Calculated properties

Formula; Space group; Case; Theory; Volume [Å3/atom]; observed
Ruddlesden-Popper Ba2ZrO4; -; at 3 GPa; rigid-ion Morse (force field); 16.6; Ba2ZrO4 (I4/mmm) at ambient pressure: volume 17.16 Å³/atom (diffraction)
orthorhombic As1 Ca2 Mg1 P1; Cmc21, #36; (010) biaxial strain, ε = +2.4%; PBEsol; 24.6; -
orthorhombic Ac1 Ag2 B1 Se4; I222, #23; -; r2SCAN; 23.0; -
Y3CuZn2; P-3m1; -; r2SCAN; 22.0; -
Cs2SrF4; I4/mmm; -; HSE06; 24.4; -
Ba4La2AlInO2; I4/mmm; -; MACE-MPA-0 (machine-learned potential); 30.3; -
tetragonal Pt2 Rh1 Sc1; P4/mmm, #123; -; PET-OMat-S (machine-learned potential); 15.7; -
orthorhombic Hf1 In1 Pd1; Cmcm, #63; -; PBEsol; 18.6; -
tetragonal As1 Be4 Na4 P3; I4mm, #107; at 6 GPa; r2SCAN+D4; 14.6; -
orthorhombic As2 In4 N1 P1; Amm2, #38; -; PET-OMat-S (machine-learned potential); 25.0; -
Co2N; Pnnm; -; LDA; 8.6; volume 9.52 Å³/atom (diffraction)
orthorhombic Ag1 Cs1 K1 Sb1; Ama2, #40; -; r2SCAN; 38.9; -
cubic Ca1 F6 Mg1 Rb2; Fm-3m, #225; -; PBEsol; 15.2; -
GaGeO3; P-31m; -; PBEsol; 12.5; -
monoclinic Ga4 O7 Sr1; C2/c, #15; ε_[010] = -0.75%, uniaxial; PBEsol; 14.2; unstrained Ga4 O7 Sr1 (C2/c): volume 14.11 Å³/atom (diffraction)
orthorhombic Mo1 Si4 Ta1 Ti2; Pmm2, #25; -; PET-OMat-S (machine-learned potential); 15.3; -